Calculated properties

Task: estimate the HSE06 result for Tl3AsO4 (space group P63).
Answer: computed band gap 3.37 eV

Q: What does HSE06 give for CsCl-type CoSi (space group Pm3̄m, no. 221) (sheared by +4.5% between the [001] and [110] axes)?
A: The computed band gap is 0.00 eV.

Q: What does RS-DDH give for open-framework Si (Si24) (space group Cmcm, no. 63) (sheared by +1.12% between the [010] and [001] axes)?
A: The computed band gap is 0.93 eV.
When unstrained Si (Cmcm) is measured, the band gap is 1.29 eV (powder, optical absorption edge).

Task: estimate the r2SCAN+D4 result for BeCdSe₂ (space group P4̄m2, no. 115) (lattice parameters set to BeZnSe₂ values).
Answer: computed band gap 2.59 eV

Q: What does MN15-L give for Pb₃Ge₅ (space group Amm2, no. 38) ((010) plane strained biaxially by +2.25%)?
A: The computed band gap is 0.00 eV.

Q: What does BEEF-vdW give for GeO₂ (space group Pa3̄, no. 205)?
A: The computed band gap is 0.71 eV.
Experiment gives GeO2 (rutile, P42/mnm) a band gap of 4.6 eV (single crystal, spectroscopic ellipsometry).

Q: What does HSE06 give for K₅AgO₂Te (space group P4/mmm, no. 123)?
A: The computed band gap is 2.68 eV.

Task: estimate the r2SCAN+rVV10 result for Sr₂CoZnO₂Se₂ (space group P3m1, no. 156) (-1.5% uniaxial deformation along [112̄0]) (remark: not the ground state).
Answer: computed band gap 0.93 eV

Task: estimate the HSE06 result for baddeleyite-type NbNO (space group P2₁/c, no. 14).
Answer: computed band gap 2.78 eV
Experiment gives NbNO (P21/c) a band gap of 2.1 eV (film).

Task: estimate the HSE12s result for LaPtGe₃ (space group I4mm, no. 107) (-1.5% uniaxial deformation along [001]).
Answer: computed band gap 0.00 eV

Task: estimate the HSE06 result for 10H-SiC (space group P3m1, no. 156) (external pressure of 16 GPa).
Answer: computed band gap 2.94 eV
Experimentally, SiC (4H) at ambient pressure has a band gap of 3.2 eV (approximate value).

Task: estimate the HSE06 result for Ca₂MgNP (space group P4/mmm, no. 123).
Answer: computed band gap 0.33 eV

Q: What does HSE06 give for In₂Al₃P₄Sb (space group R3m, no. 160) ((112̄0) plane strained biaxially by +1%)?
A: The computed band gap is 1.11 eV.

Q: What does LDA give for GeSe2 (space group R-3m)?
A: The computed band gap is 0.00 eV.
Experimentally, GeSe2 (amorphous) has an optical gap of 2.2 eV (optical absorption).

Q: What does TM give for MoPtAl₂ (space group P4/mmm, no. 123) (lattice parameters set to MoCuAl₂ values)?
A: The computed band gap is 0.00 eV.

Q: What does HSE06 give for TiNH (space group F4̄3m, no. 216) (lattice parameters set to ZrNH values)?
A: The computed band gap is 1.29 eV.

Task: estimate the HSE06 result for Mg2CdZn3O6 (space group P3m1) (-0.8% biaxial strain in the (10-10) plane).
Answer: computed band gap 3.03 eV

Q: What does r2SCAN+D3(BJ) give for Pt2SSe3 (space group Cm) (at 4 GPa)?
A: The computed band gap is 0.00 eV.

Q: What does HSE06 give for CaCd2Ga2N4 (space group Cm)?
A: The computed band gap is 1.16 eV.

Q: What does HSE06 give for Cs₂Ag₂TiSe₄ (space group C222, no. 21)?
A: The computed band gap is 2.16 eV.

Q: What does mBEEF give for MgPt₂Ni (space group Cmmm, no. 65) (sheared by +6.75% between the [010] and [100] axes)?
A: The computed band gap is 0.00 eV.

Task: estimate the r2SCAN+D3(BJ) result for Cd₂InN (space group P6₃/mmc, no. 194).
Answer: computed band gap 0.00 eV

Task: estimate the GLLB-SC result for NaBiSTe (space group R3m).
Answer: computed band gap 2.63 eV

Q: What does HSE06 give for MnOs₂Al₃ (space group Cmmm, no. 65)?
A: The computed band gap is 0.00 eV.

Task: estimate the HISS+SOC result for Zn5CdS2Se4 (space group P1).
Answer: computed band gap 2.80 eV

Task: estimate the HSE06+D3(BJ) result for AlGeS (space group R3̄m, no. 166).
Answer: computed band gap 1.00 eV

Q: What does HSE06 give for LaVO₄ (space group I4₁/a, no. 88) (I41/a before relaxation)?
A: The computed band gap is 4.62 eV.
Experimentally, LaVO4 (P21/c) has an optical gap of 3.4 eV (roughly, from a Tauc plot that assumes an indirect gap, at room temperature, by diffuse reflectance, on a polycrystal).

Q: What does HSE06 give for KMnTe₂ (space group I4̄m2, no. 119)?
A: The computed band gap is 0.00 eV.

Task: estimate the HISS result for CuSnBi (space group F4̄3m, no. 216) (external pressure of 3 GPa).
Answer: computed band gap 0.00 eV

Q: What does r2SCAN give for CsBe4P2As (space group P4/mmm)?
A: The computed band gap is 0.78 eV.

Task: estimate the r2SCAN+SOC result for ZrWSi (space group Fmmm, no. 69).
Answer: computed band gap 0.00 eV

Q: What does HSE06 give for Y₃TaN₄ (space group Cmmm, no. 65)?
A: The computed band gap is 0.00 eV.